{"compound": "BaMoAsO6", "space_group": "P312", "method": "DFT-r2SCAN", "lattice constant a [Å]": 5.158, "lattice constant c [Å]": 5.673, "density [g/cm³]": 5.135, "mean distance to the nearest neighbour [Å]": 1.959}
{"compound": "FrAg3S2", "space_group": "C2/m", "method": "DFT-PBEsol", "lattice constant a [Å]": 10.12, "lattice constant b [Å]": 5.843, "lattice constant c [Å]": 6.298, "density [g/cm³]": 5.449, "mean distance to the nearest neighbour [Å]": 2.582, "mean distance from Ag to its 2 nearest neighbours [Å]": 2.360}
{"compound": "NaMnSe2", "space_group": "I-4m2", "method": "DFT-PBEsol", "lattice constant a [Å]": 3.740, "lattice constant c [Å]": 12.92, "density [g/cm³]": 4.336, "mean distance to the nearest neighbour [Å]": 2.584}
{"compound": "Ti8NbVCo2", "space_group": "I4/mmm", "system": "+3% (001) biaxial strain", "method": "DFT-PBEsol", "lattice constant a [Å]": 4.439, "lattice constant c [Å]": 18.56, "density [g/cm³]": 5.855, "mean distance to the nearest neighbour [Å]": 2.652, "shortest distance from Co to its first shell of neighbours [Å]": 2.601, "longest distance from Co to its first shell of neighbours [Å]": 2.629}
{"compound": "SnGe6Si", "space_group": "P3m1", "method": "DFT-r2SCAN", "lattice constant a [Å]": 4.065, "lattice constant c [Å]": 13.36, "density [g/cm³]": 5.062, "mean distance to the nearest neighbour [Å]": 2.472}
{"compound": "Mg2GaPN4", "space_group": "Pmn21", "system": "+0.8% biaxial strain in the (001) plane", "method": "DFT-r2SCAN", "lattice constant a [Å]": 6.193, "lattice constant b [Å]": 5.678, "lattice constant c [Å]": 5.052, "density [g/cm³]": 3.839, "mean distance to the nearest neighbour [Å]": 1.783, "shortest distance from N to its first shell of neighbours [Å]": 1.643}
{"compound": "Sc2ZrIn", "space_group": "P4/mmm", "system": "-1% (001) biaxial strain", "method": "DFT-r2SCAN", "lattice constant a [Å]": 3.310, "lattice constant c [Å]": 8.406, "density [g/cm³]": 5.337, "mean distance to the nearest neighbour [Å]": 3.124, "shortest distance from Sc to its first shell of neighbours [Å]": 3.103, "longest distance from Sc to its first shell of neighbours [Å]": 3.310}
{"compound": "Mg4HgSTe4", "space_group": "R3m", "method": "DFT-HSE06", "lattice constant a [Å]": 4.477, "lattice constant c [Å]": 54.81, "density [g/cm³]": 4.400, "mean distance to the nearest neighbour [Å]": 2.697}
{"compound": "W3Mo3Pt2", "space_group": "P-4m2", "method": "DFT-r2SCAN", "lattice constant a [Å]": 3.964, "lattice constant c [Å]": 7.882, "density [g/cm³]": 16.48, "mean distance to the nearest neighbour [Å]": 2.794}
{"compound": "Mg2ZnO3", "space_group": "Immm", "method": "DFT-r2SCAN", "lattice constant a [Å]": 2.989, "lattice constant b [Å]": 4.221, "lattice constant c [Å]": 8.958, "density [g/cm³]": 4.760, "mean distance to the nearest neighbour [Å]": 2.096, "shortest distance from Zn to its first shell of neighbours [Å]": 2.110}
{"compound": "RbLi2F3", "space_group": "Immm", "method": "DFT-r2SCAN", "lattice constant a [Å]": 3.856, "lattice constant b [Å]": 3.859, "lattice constant c [Å]": 9.775, "density [g/cm³]": 3.570, "mean distance to the nearest neighbour [Å]": 2.064}
{"compound": "tetragonal Mn3Ga", "method": "DFT-r2SCAN", "lattice constant a [Å]": 3.817, "lattice constant c [Å]": 7.312, "density [g/cm³]": 7.313, "mean distance to the nearest neighbour [Å]": 2.643, "experimental value": "a = 3.909, c = 7.098 Å (300 K, powder XRD), density 7184 kg/m³ (tetragonal, 300 K, from X-ray cell)"}
{"compound": "CdSnAsSb", "space_group": "I212121", "method": "DFT-r2SCAN", "lattice constant a [Å]": 6.317, "lattice constant b [Å]": 6.387, "lattice constant c [Å]": 12.52, "density [g/cm³]": 5.624, "mean distance to the nearest neighbour [Å]": 2.703, "mean distance from Sb to its 4 nearest neighbours [Å]": 2.806}
{"compound": "C3IN", "space_group": "P21/m", "system": "at 3 GPa", "method": "HSE06+D3", "lattice constant a [Å]": 5.142, "lattice constant b [Å]": 6.025, "lattice constant c [Å]": 5.902, "density [g/cm³]": 3.252, "mean distance to the nearest neighbour [Å]": 1.341, "shortest distance from C to its first shell of neighbours [Å]": 1.159}
{"compound": "SrPbF6", "space_group": "R-3", "method": "DFT-r2SCAN", "remark": "doubtful: two programs disagree under PBEsol", "lattice constant a [Å]": 6.021, "lattice constant c [Å]": 15.64}
{"compound": "Al3P2As", "space_group": "Imm2", "system": "at 2 GPa", "method": "DFT-r2SCAN", "lattice constant a [Å]": 3.888, "lattice constant b [Å]": 11.66, "lattice constant c [Å]": 5.497, "density [g/cm³]": 2.902, "mean distance to the nearest neighbour [Å]": 2.365, "shortest distance from Al to its first shell of neighbours [Å]": 2.353}
{"compound": "NiCuSb2", "space_group": "P-3m1", "system": "-1% (11-20) biaxial strain", "method": "DFT-r2SCAN", "lattice constant a [Å]": 4.043, "lattice constant c [Å]": 5.054, "density [g/cm³]": 8.412, "mean distance to the nearest neighbour [Å]": 2.565, "shortest distance from Sb to its first shell of neighbours [Å]": 2.602, "longest distance from Sb to its first shell of neighbours [Å]": 2.726, "experimental value": "unstrained NiCuSb2 (P-3m1): a = 4.051, c = 5.138 Å (diffraction)"}
{"compound": "AgScAu2Si2", "space_group": "Amm2", "method": "DFT-r2SCAN", "lattice constant a [Å]": 6.556, "lattice constant b [Å]": 4.301, "lattice constant c [Å]": 7.474, "density [g/cm³]": 9.503, "mean distance to the nearest neighbour [Å]": 2.636, "mean distance from Ag to its 14 nearest neighbours [Å]": 3.096}
{"compound": "HfTiN2S", "space_group": "I4mm", "method": "DFT-HSE06", "lattice constant a [Å]": 3.872, "lattice constant c [Å]": 12.14, "density [g/cm³]": 5.224, "mean distance to the nearest neighbour [Å]": 2.087, "shortest distance from Ti to its first shell of neighbours [Å]": 2.036, "longest distance from Ti to its first shell of neighbours [Å]": 2.227}
{"compound": "MgSn5", "space_group": "P-62m", "system": "+1.5% [0001] uniaxial strain", "method": "DFT-PBEsol", "lattice constant a [Å]": 5.670, "lattice constant c [Å]": 5.500, "density [g/cm³]": 6.700, "mean distance to the nearest neighbour [Å]": 3.243, "longest distance from Sn to its first shell of neighbours [Å]": 3.347, "mean transverse strain [%]": -0.353}
{"compound": "ScInS2", "space_group": "R-3m", "method": "DFT-r2SCAN", "lattice constant a [Å]": 3.753, "lattice constant c [Å]": 22.29, "density [g/cm³]": 4.101, "mean distance to the nearest neighbour [Å]": 2.735}
{"compound": "LaTaO4", "space_group": "Cmc21", "method": "DFT-r2SCAN", "lattice constant a [Å]": 3.952, "lattice constant b [Å]": 14.71, "lattice constant c [Å]": 5.649, "density [g/cm³]": 7.762, "mean distance to the nearest neighbour [Å]": 2.021, "experimental value": "a = 3.948, b = 14.688, c = 5.679 Å (diffraction, on the paper's own axes)"}
{"compound": "AlAsO4", "space_group": "P3121", "system": "-0.75% biaxial strain in the (0001) plane", "method": "DFT-HSE06", "lattice constant a [Å]": 5.071, "lattice constant c [Å]": 11.37, "density [g/cm³]": 3.265, "mean distance to the nearest neighbour [Å]": 1.681, "shortest distance from Al to its first shell of neighbours [Å]": 1.745, "longest distance from Al to its first shell of neighbours [Å]": 1.750, "experimental value": "unstrained AlAsO4 (P3221): a = 5.027, c = 11.213 Å (293 K, X-ray diffraction); unstrained AlAsO4 (trigonal, P3121): density 3.25 g/cm³ (298 K)"}
{"compound": "Si2GeSn", "space_group": "R3m", "system": "at 8 GPa", "method": "DFT-r2SCAN", "lattice constant a [Å]": 3.946, "lattice constant c [Å]": 19.59, "density [g/cm³]": 4.667, "mean distance to the nearest neighbour [Å]": 2.379, "shortest distance from Ge to its first shell of neighbours [Å]": 2.324, "longest distance from Ge to its first shell of neighbours [Å]": 2.497}